CdSiSb2 (P4/mmm) was studied in DFT-PBEsol, where its density equals 7.025 g/cm^3, its nearest-neighbor distance averaged over all atoms equals 3.025 Å, its lattice parameter a equals 3.457 Å, its lattice parameter c equals 7.596 Å and its Cd-site bond length averaged over the 14 nearest neighbours equals 3.391 Å. Cd2BiAsS6 (No. 162) (ordered, space group P-31m, 33% unlike pairs) was studied in DFT-PBE (remark: doubtful), where its DOS within ~0.4 eV of E_F equals 0.399 states/eV per atom. Au2Cu2InAl (No. 187) was studied in PET-OMat-S (machine-learned potential), where its ΔE_f equals -0.08 eV per atom. Within SevenNet-l3i5 (machine-learned potential), RuPb2TaO6 (Fm-3m) is found to have a cell volume per atom of 13.2 Å³ per atom. Within DFT (LDA), scheelite-type KTcO4 (No. 88) (P = 6 GPa) is found to have a computed E_gap of 3.14 eV. Within DFT-PBEsol, LaHg2 (No. 191) is found to have a density of 11.84 g/cm^3, a nearest-neighbor distance averaged over all atoms of 3.045 Å, a lattice parameter a of 4.988 Å, a lattice parameter c of 3.517 Å and a Hg-site bond length averaged over the 3 nearest neighbours of 2.880 Å. As measured, it has a = 4.958, c = 3.64 Å (AlB2 type). Ga3NPAs (No. 8) (+2% (001) biaxial strain, out-of-plane dimension fixed) was studied in DFT-PBE, where its DOS within ~0.2 eV of E_F equals 0.013 states/eV per atom. κ-Fe3AlC (Pm-3m) (+0.75% uniaxial strain along [001]) was studied in DFT-PBEsol, where its DOS within ~0.2 eV of E_F equals 0.996 states/eV per atom, its spin polarization ratio near the Fermi energy equals -52.16 %, its maximum spin magnetic moment on a single atom equals 1.051 μB, its strain energy equals 0.695 meV atom⁻¹ and its applied uniaxial stress (σ > 0 for tension) equals 3.244 GPa. Within DFT-PBE, rock-salt SnS (Fm-3m) (+1% biaxial strain in the (001) plane) is found to have a strain energy of 2.004 meV atom⁻¹ and an average in-plane stress (σ_xx + σ_yy)/2 (tensile > 0) of 1.338 GPa. Within MACE-MPA-0 (machine-learned potential), wurtzite AlN (ε_biax = +1% in the (10-10) plane) is found to have a strain energy of 2.220 meV atom⁻¹ and an average in-plane stress (σ_xx + σ_yy)/2 (tensile > 0) of 3.352 GPa. Within LAK, WTa3O8 (Pmmm) (-0.8% uniaxial strain along [100]) is found to have a DOS within ~0.4 eV of E_F of 0.374 states/eV per atom. Within DFT-PBE, Ag2PbSnTe4 (No. 82) (ε_biax = +0.8% in the (001) plane) is found to have a cell volume per atom of 38.6 Å³ per atom. Within DFT-PBE, ordered NiSe0.5Te0.5 (No. 187) is found to have a density of 7.879 g/cm^3, a nearest-neighbor distance averaged over all atoms of 2.569 Å, a lattice parameter a of 3.880 Å, a lattice parameter c of 5.236 Å and a Ni-site bond length averaged over the 8 nearest neighbours of 2.601 Å. Within DFT (r2SCAN), wurtzite Si0.5Ge0.5 (remark: without LO-TO splitting) is found to have a maximum zone-center phonon frequency (no LO-TO splitting) of 413 cm-1. Experiment gives Si0.5Ge0.5 (diamond-type random alloy, Fd-3m) a highest zone-centre phonon of 490 cm⁻¹ (film, 300 K, Raman scattering). Within DFT-PBE, LiBaBi (P-62m) is found to have a conduction-band effective mass of 0.11 m_e. NbRuMo2 (Fm-3m) was studied in PET-OMat-S (machine-learned potential), where its lowest q = 0 optical phonon frequency ν_opt (minus sign if imaginary) equals 43.27 cm-1.